Simulation summary

Q: What does r2SCAN meta-GGA give for the (112) surface of Mn2CoGe (space group I-4m2)?
A: The surface energy γ is 1.38 J/m².

Q: What does r2SCAN meta-GGA give for orthorhombic YCo$_5$ (space group Imma)?
A: The largest local moment is 1.86 Bohr magnetons, the volume magnetization μ$_{0M}$ is 1.11 T, the magnitude of the spin polarization at the Fermi level is 61 % and the ferromagnetic stabilization energy relative to the lowest competing magnetic order is 86 meV per magnetic atom.
Experimentally, YCo5 (CaCu5 type, P6/mmm) has an ordered moment of 1.77 μB (for Co, 2c site, neutron diffraction). Experimentally, YCo5 (P6/mmm) has a saturation magnetisation of 1.07 T.

Task: estimate the HSE06 hybrid DFT result for orthorhombic CrThS$_3$ (space group Pnma).
Answer: calculated band gap 1.92 eV

Task: estimate the r2SCAN meta-GGA result for orthorhombic FeRu$_2$P$_3$ (space group Pnma).
Answer: shear elastic modulus 114 GPa and tensile modulus 286 GPa

Task: estimate the r2SCAN+rVV10 result for orthorhombic Cd$_3$TeSe$_2$ (space group Fdd2).
Answer: shear elastic modulus 14 GPa and tensile modulus 39 GPa

Task: estimate the HSE06 hybrid DFT result for monoclinic Na$_2$CuCoF$_6$ (space group P2$_1$/c).
Answer: HSE06 mean altermagnetic band splitting 0.017 eV

Q: What does r2SCAN+rVV10 give for Cs2PtI6 (space group Fm-3m)?
A: The total magnetic moment per atom is 0.00 μB/atom.

Q: What does HSE06 hybrid DFT give for orthorhombic RaAc$_2$O$_4$ (space group Cmcm)?
A: The E$_f$ is -3.05 eV atom⁻¹.

Q: What does r2SCAN meta-GGA give for the rhombohedral MgTi$_4$Mn$_2$ (10$\bar{1}$1) surface (space group R$\bar{3}$m)?
A: The surface energy γ is 1.84 J/m².

Task: estimate the r2SCAN meta-GGA result for trigonal Y$_4$O$_5$ (space group P$\bar{3}$m1).
Answer: total magnetic moment per atom 0.00 μB/atom

Q: What does HSE06 with spin-orbit coupling give for tetragonal CuAlSnGeAs$_4$ (space group I$\bar{4}$)?
A: The offset of the lowest direct bandgap above the fundamental bandgap (HSE06 hybrid functional with spin–orbit interaction) is 0.00 eV and the HSE06 band gap reduction due to spin-orbit coupling is 0.09 eV.

Task: estimate the r2SCAN meta-GGA result for the (01-12) surface of Al2(CN2)3 (space group R-3c).
Answer: surface energy γ 0.54 J/m²

Q: What does r2SCAN meta-GGA give for cubic NiGe (space group P2$_1$3)?
A: The mean atomic volume is 12.7 Å3/atom.
As measured, NiGe (Pnma) has a volume of 13.40 Å³/atom (diffraction).

Task: estimate the r2SCAN meta-GGA result for monoclinic RuIrO$_3$ (space group P2$_1$/c).
Answer: largest local moment 0.74 Bohr magnetons, volume magnetization μ$_{0M}$ 0.00 T, magnitude of the spin polarization at the Fermi level 0.00 % and ferromagnetic stabilization energy relative to the lowest competing magnetic order -29 meV per magnetic atom

Q: What does r2SCAN+rVV10 give for La2RuZn2Si3 (space group Amm2)?
A: The E$_f$ is -0.60 eV atom⁻¹.

Task: estimate the r2SCAN meta-GGA result for the rhombohedral Sc$_2$GeTe (10$\bar{1}$7) surface (space group R$\bar{3}$m).
Answer: surface energy γ 0.79 J/m²

Q: What does r2SCAN meta-GGA give for HfNbFeC (space group I4mm) (remark: the magnetic order is undecided)?
A: The total magnetic moment per atom is 0.23 μB/atom.

Task: estimate the r2SCAN+U result for monoclinic BaTi$_8$O$_{16}$ (space group C2/c).
Answer: compression modulus 134 GPa

Q: What does r2SCAN meta-GGA give for AgGaS2 (space group P42/mbc)?
A: The calculated band gap is 1.41 eV.
When AgGaS2 (I-42d) is measured, the band gap is 2.73 eV.

Q: What does r2SCAN meta-GGA give for cubic PdGa (space group Pm$\bar{3}$m)?
A: The E$_f$ is -0.56 eV atom⁻¹.
When PdGa (P213) is measured, the formation enthalpy is -143.2 kJ/mol, or -0.7421 eV/atom (powder, direct synthesis calorimetry).

Task: estimate the r2SCAN meta-GGA result for rhombohedral Rb$_2$K$_4$CdP$_2$Te (space group R$\bar{3}$m).
Answer: ρ 2.56 g/cm³, energy above the convex hull of competing phases 12 meV/atom and cohesive energy per atom 2.19 eV atom⁻¹

Task: estimate the r2SCAN meta-GGA result for orthorhombic Co$_2$CuGe$_3$ (space group P2$_1$2$_1$2$_1$).
Answer: E$_f$ -0.01 eV atom⁻¹

Q: What does HSE06 hybrid DFT give for tetragonal Ag$_2$HgZnF$_4$ (space group I$\bar{4}$2m)?
A: The calculated smallest direct band-gap energy E$_g$,dir is 2.95 eV and the calculated band gap with SOC is 2.51 eV.

Task: estimate the r2SCAN meta-GGA result for tetragonal FeGa$_2$Al (space group P$\bar{4}$2$_1$m).
Answer: E$_f$ -0.15 eV atom⁻¹

Task: estimate the r2SCAN+rVV10 result for orthorhombic AlNbMoO$_7$ (space group P2$_1$2$_1$2).
Answer: ρ 4.78 g/cm³, energy above the convex hull of competing phases 36 meV/atom and cohesive energy per atom 6.33 eV atom⁻¹

Q: What does r2SCAN+U+rVV10 give for tetragonal MnFeO$_2$(OH) (space group I4$_1$/a)?
A: The E$_f$ is -1.61 eV atom⁻¹.

Task: estimate the r2SCAN meta-GGA result for trigonal MgThN$_2$ (space group P3m1).
Answer: total magnetic moment per atom 0.00 μB/atom

Task: estimate the r2SCAN+U result for tetragonal Cu$_2$ZnO$_4$ (space group I4$_1$/amd).
Answer: shear elastic modulus 40 GPa and tensile modulus 106 GPa

Q: What does PBEsol+DMFT at 600 K give for columbite-type NiV2O6 (space group Pbcn)?
A: The share of the density of states projected onto magnetic ions at the poorer gap edge in dynamical mean-field theory (0 if there is no gap or a wide band sets it) is 4 %.

Task: estimate the r2SCAN+DMFT at 600 K with a fixed double counting, paramagnetic result for tetragonal ThFe$_2$Ge$_2$ (space group I4/mmm) (double counting: fixed, bands: r2scan, kelvin: 600).
Answer: band gap of the paramagnetic state from DMFT 0.0 eV, DMFT long-time local moment along one axis in the paramagnetic state, maximum over sites 0.68 Bohr magnetons and largest instantaneous local magnetic moment along one axis from DMFT 1.91 Bohr magnetons

Q: What does GGA-PBEsol give for orthorhombic Na$_2$FeN$_2$ (space group Ibam)?
A: The compression modulus is 72 GPa.

Task: estimate the r2SCAN+U result for cubic Fe$_3$AlO$_6$ (space group Ia$\bar{3}$).
Answer: compression modulus 208 GPa